Computed values

* InCr2VB4 in Pmmm: PBEsol+DMFT max. long-lived d moment (PM state) 0.324 Bohr magnetons, maximum short-time (τ = 0) d-shell moment 1.951 Bohr magnetons, quasiparticle mass enhancement 1.323
* Pt2TiS2Se4 in P3m1: vdW-DF3-opt1 density of states N(E) averaged over approximately EF ± 0.2 eV 0.254 states/eV per atom
* Pd4Sr2As3Sb in P-4m2: SOGGA formation energy from the elements -0.77 eV per atom
* NiTi3S6 in R-3, -3% uniaxial deformation along [1-100]: GFN1-xTB (tight binding) (remark: doubtful: it relaxed to a cell whose proportions differ from the given one's by over 8%) mean atomic volume 16.9 Å³/atom; vs expt.: unstrained NiTi3S6 (R-3): volume 16.95 Å³/atom (diffraction)
* PdPt2Co8Mn in Amm2: r²SCAN density of states N(E) averaged over approximately EF ± 0.4 eV 0.774 states/eV per atom, spin polarization near the Fermi level -65.25 %, largest local magnetic moment (spin contribution) 3.803 Bohr magnetons
* Mg2TiO4 in Imma, -1.6% biaxial strain in the (010) plane: r²SCAN electron effective mass m* 1.71 m_e
* KNbO3 (potassium niobate) in Amm2: RPA@r2SCAN (remark: doubtful: it includes the strain energy of another functional's geometry) formation energy from the elements -2.69 eV per atom; vs expt.: formation enthalpy -2.769 eV/atom (orthorhombic perovskite, powder, 298 K, oxide melt solution calorimetry with thermochemical cycle)
* wolframite indium niobate, +1.5% uniaxial deformation along [010]: LAK (remark: doubtful) hole conductivity effective mass (directional harmonic mean) 1.506 m_e
* Hf2TaS5Te in P3m1, +0.8% biaxial strain in the (0001) plane: r2SCAN+D3(BJ) unit-cell parameter a 3.607 angstrom, cell length c 18.15 angstrom, theoretical density 6.706 g/cm3, average nearest-neighbor distance ⟨dNN⟩ 2.557 angstrom, minimum distance from S to its nearest neighbors 2.497 angstrom, longest center-to-vertex distance in the S coordination polyhedron 2.538 angstrom
* Ag5ScAs in P4/mmm: r²SCAN mean atomic volume 19.3 Å³/atom
* zinc-blende indium antimonide: DFT-LDA theoretical band gap 0.00 eV; vs expt.: band gap 0.18 eV (sphalerite, at Γ)
* Co2Rh3 in R-3m: optPBE-vdW formation energy from the elements 0.06 eV per atom
* InZnAgPd in F-43m: GGA-PBEsol density of states N(E) averaged over approximately EF ± 0.2 eV 0.279 states/eV per atom, average electron speed at the Fermi level 12.45 10⁵ m/s, modulus of rigidity (Hill average) 20.75 GPa, isotropic Young's modulus in the Voigt–Reuss–Hill (VRH) scheme 59.00 GPa, elastic stiffness c11 132.2 GPa, elastic stiffness c12 122.9 GPa
* Al2Cu2IrPt in Fmm2: r2SCAN+SOC formation energy from the elements -0.15 eV per atom
* CuK4P2 in R-3m: r²SCAN density of states N(E) averaged over approximately EF ± 0.2 eV 0.430 states/eV per atom, spin polarization near the Fermi level -96.89 %, largest local magnetic moment (spin contribution) 0.173 Bohr magnetons
* Cs2SiS3 in C2/m, +1% uniaxial deformation along [100]: HSE theoretical minimum direct band gap 4.095 eV, strain energy 0.202 meV per atom, stress along the uniaxial loading direction (positive for tension) 0.221 GPa